LiBaMn$_{2}$F$_{11}$ in I4/mcm by r2SCAN meta-GGA -> largest spin moment on one atom 2.790 μB
W$_{3}$Re in Immm, uniaxially strained by +1.6% along [010] by r2SCAN meta-GGA -> density of states within about 0.2 eV of the Fermi level 0.590 states/eV per atom, mean Fermi velocity 6.436 10⁵ m/s, energy relative to the unstrained cell 5.262 meV/atom, uniaxial stress, positive in tension 6.714 GPa
MgZn$_{7}$O$_{8}$ in Pm, (010) plane strained biaxially by -0.8% by DFT (PBE) -> volume 12.3 Å³ per atom
Te in Pm$\bar{3}$m, (110) plane strained biaxially by -0.75% by MACE-MPA-0 (machine-learned potential) -> volume 32.4 Å³ per atom; vs experiment: unstrained Te (P3221): volume = 33.77 Å³/atom (diffraction)